- WV3C4 (space group Pmm2), on the lattice of WMo3C4: r²SCAN+SOC N(E) within ~0.2 eV of E_F 0.935 states/eV per atom
- Ti3Pd5 (space group P4/mmm), -0.8% biaxial strain in the (110) plane: HSE12s (remark: doubtful: the k-mesh, or the interpolation on it, may be too coarse) N(E) within ~0.2 eV of E_F 0.424 states/eV per atom
- CaAl2O4 (space group P21/m), +0.8% biaxial strain in the (001) plane: rigid-ion Morse (force field) lowest Γ-point phonon frequency excluding acoustic modes (imaginary reported as negative) 165.3 cm⁻¹
- Ca2PdAgP2 (space group P-6m2), at the lattice parameters of Ca2PdCuP2: DFT-r2SCAN ρλ along the c-axis 16900 10⁻¹⁶ Ω m²
- HgNi (space group Pm-3m): DFT-r2SCAN atomic volume 15.0 Å³ per atom; vs measured: HgNi (P4/mmm): volume = 13.99 Å³/atom (diffraction)
- Ti2NAs (space group P6_3/mmc): DFT-PBEsol room-temperature resistivity 24.0 μΩ-cm
- ZrPd2 (space group I4/mmm): DFT-HSE06 ΔE_f -0.95 eV atom⁻¹
- Sc3Co2Zn (space group P4/mmm): DFT-PBEsol cell length a 3.103 angstrom, lattice parameter c 9.789 angstrom, D_calc 5.605 g/cm³, mean NN distance 2.692 angstrom, mean interatomic distance between cobalt and its 8 nearest neighbouring atoms 2.672 angstrom
- InAlPAs (space group P-4m2): PET-OMAD-S (machine-learned potential) bulk modulus K 67 GPa
- SbSeBr (space group Cmc2_1): DFT (LDA) Γ-point frequency of the computational cell's topmost phonon branch 222.9 cm⁻¹
- Cs2SnClBr5 (space group I4mm): DFT-r2SCAN atomic volume 36.1 Å³ per atom
- BaLaCd2Zn2 (space group P-3m1): DFT-PBEsol room-temperature resistivity 84.5 μΩ-cm